Simulation summary

According to HSE06, Ge substituting for As in B4P2AsSb (space group Cm) (1 in 4) has a computed max. energy gap near EF of 1.047 eV and a computed gap between the highest occupied and lowest unoccupied levels of 0.000 eV.
According to HSE06, the (100) surface of Ti5ZnGa2 (space group I4/mmm) (9.9 Å film) has a density of electronic states g(E) within roughly 0.2 eV on either side of the Fermi level of 0.707 states/eV per atom.
At the HSE06 level, MgO8Cl2 (space group P21/c) shows an a-axis length of 4.940 angstrom, a cell parameter along the b axis of 8.451 angstrom and a c-axis lattice parameter of 8.047 angstrom.
At the BEEF-vdW level, the (100) surface of Hf2CuGa2 (space group P4/mbm) (6.3 Å film) (remark: doubtful) shows a density of electronic states g(E) within roughly 0.2 eV on either side of the Fermi level of 0.874 states/eV per atom.
At the r²SCAN level, BaNb6ZnO9 (space group Cm) (pair in the close arrangement) (remark: doubtful: the reference from which the result counts may be unsound) shows a defect–defect interaction energy (negative if attractive) of -0.509 eV.
According to BEEF-vdW, Ti2Ag(100) (space group I4/mmm) (5.8 Å thick layer) (remark: doubtful: it includes the strain energy of another functional's geometry) has an E_surf of 1.70 J/m².
At the r²SCAN level, TiPt8 (space group I4/mmm) shows an a-axis length of 8.350 angstrom, a c-axis lattice parameter of 3.912 angstrom, a mass per unit volume of 19.59 g/cm3, an average nearest-neighbor distance of 2.726 angstrom and an average distance from Pt to its 12 nearest neighbors of 2.783 angstrom. Experiment gives TiPt8 (I4/mmm) a = 8.312, c = 3.897 Å (diffraction).
According to r²SCAN, BaSrCdAs2 (space group Cmc2_1) has an effective mass of electrons of 0.15 m_e.
According to MACE-MPA-0 (machine-learned potential), a neutral vacancy on the Ge sublattice (3-fold site) in Sr2Au2Ge3 (space group P2_1/m) (vs. pure elements, 28 atoms/cell) has an E_form of 0.58 eV.
At the BEEF-vdW level, Pd6NiIn5(001) (space group Immm) (12.9 Å thick layer) shows a density of electronic states g(E) within roughly 0.2 eV on either side of the Fermi level of 0.476 states/eV per atom.
At the r²SCAN+rVV10 level, a neutral vacancy on the Ir sublattice in FeIr4Al3 (space group P4/mmm) (vs. pure elements, 32 atoms/cell) shows an E_form of 1.16 eV.
At the HSE06 level, ordered In0.25Al0.75P0.5As0.5 (space group P3m1) shows a computed max. energy gap near EF of 2.305 eV and a computed gap between the highest occupied and lowest unoccupied levels of 2.305 eV.
According to PBEsol, Ca2Ir2InSn3 (space group Cm) has a minimum optical phonon frequency ω_min at the Γ point (imaginary modes negative) of 75.72 cm-1.
At the RS-DDH level, a neutral vacancy on the Ti sublattice (site 2 of 3) in Rb2Ti6O13 (space group C2/m) (cell size N_atoms = 42) (remark: doubtful) shows a computed max. energy gap near EF of 2.010 eV.
At the vdW-DF3-opt2 level, ordered BTe0.25Se0.75S (space group P1) shows a computed energy gap of 1.52 eV.
According to SOGGA, the (110) surface of Ti3Fe4Ga (space group P4/mmm) (10.3 Å film) has a magnetic moment of 0.25 Bohr magnetons per atom.
According to PBEsol, TaV3N3 (space group C2/m) has a V/N of 9.9 Å³ per atom.
At the HSE12 level, Sr4HgPb2(11-20) (space group R-3m) (8.5 Å thick layer) shows an E_vac − E_CBM of 2.88 eV.
According to r²SCAN, LaNb2O6 (space group C2/m) has a V/N of 14.2 Å³ per atom.
According to vdW-DF2, a (100) film of HfAgZn (about 8 Å thick (on the ordered crystal's own axes), with Cu for the outermost Ag) has a density of electronic states g(E) within roughly 0.2 eV on either side of the Fermi level of 0.880 states/eV per atom.
According to HSE06, Ti2Ni2Al(100) (space group P4/mbm) (13.4 Å thick layer) has a work function of 3.85 eV.
At the PBEsol level, TbRh2B2C(100) (space group I4/mmm) (7.5 Å thick layer) shows an average nearest-neighbor distance of 1.869 angstrom, a slab thickness between the outermost nuclei of 5.670 angstrom and a minimum distance between any two atoms of 1.462 angstrom.
At the PBEsol level, Be substituting for B (site 1 of 4) in B3Si (space group Imma) (site fraction 1/48) (remark: doubtful) shows a net spin magnetic moment per cell of 0.192 μB and a maximum spin magnetic moment on a single atom of 0.013 μB.
According to r²SCAN, Nb6WPt(100) (space group I4/mmm) (11.4 Å thick layer) has a work function of 4.40 eV.